formula; space group; theory; result; expt.
As1 Li5 O1; C2/m, #12; the RPA on the volume (on r2SCAN's orbitals); RPA atomic volume 12.28 Å³ per atom; -
simple cubic tin; -; r²SCAN; mean atomic volume 28.5 Å³ per atom; Sn (I41/amd): volume = 27.05 Å³/atom (diffraction)
tetragonal CoSe; P4/nmm; r2SCAN+rVV10; "ρ_calc 6.12 g/cc; cohesive energy of the solid 4.05 eV atom⁻¹; density of states at the Fermi energy 0.52 per eV per atom"; "CoSe (NiAs type, P63/mmc): density = 7.65 g/cm³; CoSe (P63/mmc): cohesive energy = 3.74 eV per atom (heats of formation)"
ordered IrSn0.5Si0.5; Pmmn, #59; r²SCAN; heat of formation -0.54 eV atom⁻¹; -